Simulation summary

In2CO (space group Imma, #74) | DFT (PBE) | energy relative to the R-3m order -12.12 meV/atom
InBPAs (space group R3m, #160) | DFT (PBEsol) | elastic constant C44 42.13 GPa | Poisson's ratio (Hill average) 0.267 | Vickers hardness (empirical estimate) 6.841 GPa | longitudinal speed of sound in a polycrystal 5.333 km/s | transverse speed of sound in a polycrystal 3.008 km/s | elastic Debye temperature 372.1 K
NiB (space group P63/mmc, #194), +3% biaxial strain in the (0001) plane | DFT (PBE) | lowest optical phonon at the zone centre (negative if imaginary) 213.5 cm⁻¹
Ti2GeO (space group Cmmm, #65) | DFT (PBEsol) | density 5.450 g/cm³ | mean distance to the nearest neighbour 2.152 Å | lattice constant a 5.458 Å | lattice constant b 7.313 Å | lattice constant c 2.814 Å | mean distance from the Ge site to its 8 nearest neighbours 2.718 Å
TaBiPbSrO6 (space group Amm2, #38), Amm2 order with 0% unlike pairs | DFT (PBE) (remark: doubtful: it includes the strain energy of another functional's geometry) | energy relative to the Amm2 order with 100% unlike pairs -3.898 meV/atom
ilmenite-type SnZnO3 (space group R-3, #148) | rigid-ion Morse (force field) (remark: without LO-TO splitting) | highest zone-center phonon frequency 756 cm⁻¹
Si2N2O (space group Cmc21), -1% biaxial strain in the (010) plane | PBEsol+D3 | calculated smallest direct gap 5.305 eV
VPbO2S (space group P4/mmm, #123), at 9 GPa | BLYP | calculated band gap 0.00 eV
BiCuTi (space group P63/mmc, #194) | SevenNet-l3i5 (machine-learned potential) (remark: doubtful: it relaxed to a cell whose proportions differ from the given one's by over 8%) | lowest optical phonon at the zone centre (negative if imaginary) -53.14 cm⁻¹
GaScMg3O6 (space group R3m, #160) | DFT (PBEsol) | formation energy -2.77 eV per atom
LuYAl2O6 (space group R32), +1.5% biaxial strain in the (10-10) plane | PET-MAD-S 1.6 (machine-learned potential) (remark: doubtful: the cells may differ in a second way, such as a distortion that only some of them made, so their differences needn't come from the stated change) | volume 10.2 Å³ per atom
CSi3 (space group P3m1, #156) | DFT (PBEsol) | volume 14.6 Å³ per atom
SnGa (space group Imm2, #44), +1% biaxial strain in the (001) plane | SevenNet-l3i5 (machine-learned potential) (remark: doubtful: it relaxed to a cell whose proportions differ from the given one's by over 8%) | volume 24.0 Å³ per atom
LiAg (space group Pm-3m), on the lattice of LiIn | DFT (PBEsol) (remark: doubtful) | mean Fermi velocity 9.007 10⁵ m/s
Y2OTe2 (space group P-6m2, #187), -2% uniaxial strain along [0001] | DFT (r2SCAN) | energy relative to the unstrained cell 6.358 meV/atom | uniaxial stress, positive in tension -3.685 GPa
Sn2Te3S (space group Cm, #8), -1.5% biaxial strain in the (010) plane | r2SCAN+D3(BJ) | density of states within about 0.4 eV of the Fermi level 0.363 states/eV per atom | energy relative to the unstrained cell 2.278 meV/atom | mean in-plane stress, positive in tension -0.694 GPa
Ge7Si (space group Cmm2), -1% biaxial strain in the (001) plane | Tersoff (force field) | energy relative to the unstrained cell 2.478 meV/atom | mean in-plane stress, positive in tension -1.829 GPa
Be4PbSSe4 (space group Imm2, #44) | r2SCANh | calculated band gap 1.10 eV
Hf2SrBaO6 (space group Fm-3m, #225) | DFT-LDA (remark: doubtful: the cell's symmetry or starting geometry may have kept it from a lower structure) | hole mass (harmonic mean over directions) 1.284 m_e
brookite TiO2 (space group Pbca), +3% uniaxial strain along [010] | DFT (PBE) | volume 11.1 Å³ per atom [observed: unstrained TiO2 (Pbca): volume = 10.72 Å³/atom (diffraction)]
Zn4Eu2TmGe4 (space group Immm, #71) | PBE+U | lattice constant a 4.549 Å | lattice constant b 6.813 Å | lattice constant c 14.56 Å
4H-SiC (space group P63mc, #186), started as P63mc | SevenNet-l3i5+D3(BJ) (machine-learned potential) | formation energy -0.31 eV per atom [observed: formation enthalpy = -66.6 kJ/mol, or -0.345 eV/atom (4H)]
CaF2-type NiSi2, +1.5% biaxial strain in the (001) plane | DFT (PBEsol) | density of states within about 0.2 eV of the Fermi level 0.296 states/eV per atom | mean Fermi velocity 6.597 10⁵ m/s | energy relative to the unstrained cell 2.096 meV/atom | mean in-plane stress, positive in tension 1.833 GPa
AuYNa2F6 (space group Fm-3m, #225) | PET-MAD-S 1.6 (machine-learned potential) | formation energy -2.72 eV per atom
Pt4GeSi3 (space group Cmc21, #36) | AM05 | volume 15.1 Å³ per atom
Re2V2TaSc (space group Imm2, #44), +3.38% shear strain between [001] and [010] | DFT (PBEsol) | calculated band gap 0.00 eV
zincblende GaP (space group F-43m, #216) | revPBE | volume 21.3 Å³ per atom [observed: volume = 20.24 Å³/atom (diffraction)]
spinel In2ZnO4 (space group Fd-3m, #227) | DFT (PBEsol) | density 6.739 g/cm³ | mean distance to the nearest neighbour 2.065 Å | lattice constant a 8.911 Å | mean distance from the Zn site to its 4 nearest neighbours 2.020 Å
Al16Ni6CoLa6 (space group Fm-3m, #225) | DFT (PBE) | lattice constant a 12.73 Å
ZrO2 (space group Pca21, #29) | DFT (r2SCAN) | volume 11.4 Å³ per atom [observed: volume = 11.28 Å³/atom (diffraction)]
Ge13Si (space group R3m, #160), +1.5% biaxial strain in the (10-10) plane | DFT (PBEsol) | volume 23.1 Å³ per atom
chalcopyrite ZnGeAs2, +4.5% biaxial strain in the (001) plane | HSE03 | calculated band gap 0.34 eV [observed: unstrained ZnGeAs2 (I-42d): band gap = 1.15 eV]